DFT results

PBE predicts that Li4ICl3 (space group Pm-3m) has a theoretical band gap of 5.24 eV.
GW (G0W0 from PBE) predicts that zinc-blende ZnS (space group F-43m) has a theoretical band gap of 3.36 eV. In experiments on it, the band gap is 3.6 eV (β, 0 K).
rev-vdW-DF2 predicts that NbAl (space group I41/amd) has a theoretical band gap of 0.00 eV.
PBEsol gives CoAl (space group Pm-3m) (cell parameters taken from IrAl) a theoretical band gap of 0.00 eV. Experimentally, unstrained CoAl (Pm-3m) has a band gap of 0 eV (metallic, no gap).
GW (G0W0 from PBE) predicts that CaMg2As2 (space group P-3m1) (-0.75% biaxial strain in the (0001) plane) has a theoretical band gap of 2.09 eV.
HSE06@PBE predicts that SrGaSnH (space group P3m1) (uniaxial strain ∥ [0001]: +4.5%) has a theoretical band gap of 0.86 eV.
PBE0@PBE predicts that zinc-blende InP ((110) biaxial strain, ε = +2%) has a theoretical band gap of 1.65 eV. In the lab, unstrained InP (cubic (-43m), F-43m) shows a band gap of 1.35 eV.
PBEsol predicts that Li2MgTl (space group Fm-3m) has a theoretical band gap of 0.00 eV.
HSE06@PBE gives ZnSiN2 (space group P3m1) ((0001) biaxial strain, ε = +1%) a theoretical band gap of 2.16 eV.
PBE gives cubic HgF2 (P = 1.5 GPa) a theoretical band gap of 0.93 eV.
PBE0@PBE predicts that rock-salt CaSe (P = 2 GPa) has a theoretical band gap of 3.66 eV. As measured, CaSe (NaCl type, Fm-3m) at ambient pressure has a band gap of 3.85 eV (single crystal, 2 K, indirect, X conduction band to Γ valence band).
AM05 predicts that MoCu2Al (space group F-43m) has a theoretical band gap of 0.00 eV.
HSE06@PBE predicts that RbO (space group P63/mmc) has a theoretical band gap of 4.07 eV.
PBE0 predicts that cubic GaSb ([111] axis strained by +2.25%, remaining dimensions unchanged) has a theoretical band gap of 1.28 eV. As measured, unstrained GaSb (zinc blende, F-43m) has a band gap of 0.72 eV (300 K, optical absorption).
PBEsol gives InTe (space group Fm-3m) (at 6 GPa) a theoretical band gap of 0.00 eV. Experiment gives InTe (tetragonal TlSe-type, I4/mcm) at ambient pressure a band gap of 0.4 eV (77 K, scanning tunnelling spectroscopy).
HSE06 gives rock-salt CsI a theoretical band gap of 5.02 eV. Experiment gives CsI (Pm-3m) a band gap of 6.2 eV.
PBE gives zinc-blende ZnSe (space group F-43m) ((111) biaxial strain, ε_∥ = +2%, ε_⊥ = 0) a theoretical band gap of 0.93 eV. Experiment gives unstrained ZnSe (zincblende, F-43m) a band gap of 2.7 eV (298 K).
HSE06@PBE predicts that K2AgBiCl6 (space group Fm-3m) has a theoretical band gap of 2.80 eV.
HSE06@PBE predicts that BaPbMo2O8 (space group I-4) has a theoretical band gap of 4.49 eV.
LDA predicts that PbGe (space group F-43m) has a theoretical band gap of 0.00 eV.
HSE06 predicts that CsCl (space group F-43m) has a theoretical band gap of 5.54 eV. Experimentally, CsCl (CsCl type, Pm-3m) has a band gap of 8.3 eV (mostly low-temperature values).
HSE03 gives delafossite CuAlO2 (space group R-3m) a theoretical band gap of 3.24 eV.
HSE03 gives 2H-AgAlO2 a theoretical band gap of 2.67 eV. Experimentally, AgAlO2 (Pna21) has a band gap of 2.95 eV (powder).
HSEsol gives berndtite (SnS2) (space group P-3m1) ((0001) biaxial strain, ε = -2%) a theoretical band gap of 2.11 eV. As measured, unstrained SnS2 (berndtite, P-3m1) has a band gap of 2.1 eV.